{"compound": "Hf3TiIn", "space_group": "Cmcm", "method": "PET-OMAD-S (machine-learned potential)", "energy of formation [eV/atom]": -0.1}
{"compound": "Sc3CoIn2", "space_group": "P4/mmm", "system": "(110) surface, 6.7 Å film", "method": "r²SCAN", "surface energy [J/m2]": 1.3}
{"compound": "FeZrF6", "space_group": "Fm-3m", "method": "r²SCAN+rVV10", "spin polarisation near the Fermi level [%]": -100, "largest spin moment on one atom [μB]": 3.652}
{"compound": "orthorhombic CaInCl3", "space_group": "No. 63", "system": "Zn_In center, 1 in 6", "method": "DD-RSH-CAM", "calculated widest gap near the Fermi level [eV]": 3.019, "calculated gap between filled and empty levels [eV]": 3.019, "net spin moment of the cell [μB]": 1, "largest spin moment on one atom [μB]": 0.390}
{"compound": "rhombohedral NiCuAl3", "space_group": "No. 160", "method": "r²SCAN", "density of states within about 0.4 eV of the Fermi level [states/eV per atom]": 0.351}
{"compound": "tetragonal FePt2 (001)", "space_group": "No. 139", "system": "17.0 Å film", "method": "MEAM (force field)", "surface energy [J/m2]": 2.2}
{"compound": "Cr3NAs", "space_group": "I4/mcm", "method": "r²SCAN", "volume [Å³/atom]": 11, "experiment": "volume = 11.59 Å³/atom (diffraction)"}
{"compound": "tetragonal RaCrS2", "space_group": "No. 129", "method": "r²SCAN", "energy of formation [eV/atom]": -1.6}
{"compound": "triclinic sodium manganese pyrophosphate", "space_group": "No. 2", "system": "Ag_Na center (5-fold site), 1 in 8", "method": "GGA-PBEsol", "substitution energy [eV]": 3.5}
{"compound": "Co2Ni3Al2", "space_group": "C2/m", "system": "(100) surface, 11.2 Å film", "method": "GGA-PBEsol", "calculated band gap [eV]": 0.0}
{"compound": "PbSnO3", "space_group": "C2/m", "system": "(100) surface, 6.3 Å film", "method": "GGA-PBEsol", "electron affinity [eV]": 4.2}
{"compound": "MoSi2-type Ti2Pd (101)", "space_group": "No. 139", "system": "5.9 Å film", "method": "mBEEF", "remark": "doubtful: it includes the strain energy of another functional's geometry", "surface energy [J/m2]": 2.1}
{"compound": "Hf2PtSe3Te3", "space_group": "Cm", "system": "sheet, 1 layer", "method": "r²SCAN+D3(BJ)", "energy of formation [eV/atom]": -0.9}
{"compound": "hexagonal ZrNbAlC", "space_group": "No. 186", "system": "Mo_Nb center, 1 in 8", "method": "r²SCAN+SOC", "remark": "doubtful: it includes the strain energy of another functional's geometry", "substitution energy [eV]": 0.9}
{"compound": "orthorhombic VPd", "space_group": "No. 62", "method": "GGA-PBEsol", "energy of formation [eV/atom]": -0.2}
{"compound": "tetragonal FeCoNi3 (110)", "space_group": "No. 107", "system": "3.5 Å film", "method": "HSE", "remark": "doubtful: the cells may be in different spin or electronic states, so their differences needn't come from the stated change", "net moment [μB/atom]": 1.6}
{"compound": "tetragonal Sc3BiTe2 (110)", "space_group": "No. 139", "system": "11.7 Å film", "method": "GGA-PBEsol", "work function [eV]": 3.7}
{"compound": "tetragonal La2Au3ZnGa4", "space_group": "No. 115", "system": "In_Ga center (site 1 of 3), 1 in 16", "method": "AM05", "density of states within about 0.4 eV of the Fermi level [states/eV per atom]": 0.476}
{"compound": "cubic barium iron niobate", "space_group": "No. 225", "system": "N_O center, 1 in 24", "method": "vdW-DF2", "remark": "not the ground state", "calculated gap between filled and empty levels [eV]": 0.000}
{"compound": "monoclinic Mg3GeSi4N8", "space_group": "No. 5", "system": "V_Mg^0 center (site 2 of 2), 32-atom cell, from the pure elements", "method": "r²SCAN", "defect formation energy [eV]": 1.9}
{"compound": "Ti3Ge", "space_group": "Cmcm", "method": "DFT-LDA", "density of states within about 0.2 eV of the Fermi level [states/eV per atom]": 0.907, "shear modulus (Hill average) [GPa]": 59.89, "Young's modulus (Hill average) [GPa]": 157.5, "Poisson's ratio (Hill average)": 0.315, "longitudinal speed of sound in a polycrystal [km/s]": 6.103, "transverse speed of sound in a polycrystal [km/s]": 3.171}
{"compound": "Ba4PdAu", "space_group": "C2/c", "system": "(001) surface, 9.5 Å film", "method": "optB88-vdW", "remark": "doubtful: it includes the strain energy of another functional's geometry", "surface energy [J/m2]": 0.5}
{"compound": "Heusler HfNi2Al", "system": "Ti_Hf center, 1 in 8", "method": "r²SCAN", "substitution energy [eV]": 0.0}
{"compound": "tetragonal InSn3Se4 (110)", "space_group": "No. 123", "system": "11.8 Å film", "method": "DFT-LDA", "remark": "doubtful: the cells may differ in a second way, such as a distortion that only some of them made, so their differences needn't come from the stated change", "density of states within about 0.2 eV of the Fermi level [states/eV per atom]": 0.186}
{"compound": "monoclinic Sc5S6 (010)", "space_group": "No. 12", "system": "16.3 Å film", "method": "GGA-PBEsol", "surface energy [J/m2]": 1.6}
{"compound": "AgS2", "space_group": "Fmmm", "system": "Cd substituting for Ag, 1 in 10", "method": "r²SCAN+D3(BJ)", "substitution energy [eV]": -0.3}
{"compound": "YAg2Si2", "space_group": "I4/mmm", "system": "Ca substituting for Y, 1 in 5", "method": "MS1", "remark": "doubtful: it includes the strain energy of another functional's geometry", "substitution energy [eV]": 0.7}
{"compound": "tetragonal ordered Sn0.875Si0.125", "space_group": "No. 115", "method": "PET-OMat-S (machine-learned potential)", "volume [Å³/atom]": 34}
{"compound": "tetragonal YAu2Ga2 (100)", "space_group": "No. 139", "system": "7.9 Å film", "method": "rMS-RPBEl", "density of states within about 0.2 eV of the Fermi level [states/eV per atom]": 0.583}
{"compound": "monoclinic Fe6PtNi2 (100)", "space_group": "No. 12", "system": "10.5 Å film", "method": "GGA-PBEsol", "surface energy [J/m2]": 3.1}
{"compound": "monoclinic NbSn2S6", "space_group": "No. 12", "system": "In_Sn center, 1 in 12", "method": "rev-vdW-DF2", "remark": "doubtful: the cells may differ in a second way, such as a distortion that only some of them made, so their differences needn't come from the stated change", "density of states within about 0.4 eV of the Fermi level [states/eV per atom]": 0.250}
{"compound": "tetragonal Co2ZrSi2", "space_group": "No. 139", "system": "Sr_Zr center, 1 in 5", "method": "vdW-DF2", "density of states within about 0.4 eV of the Fermi level [states/eV per atom]": 0.589}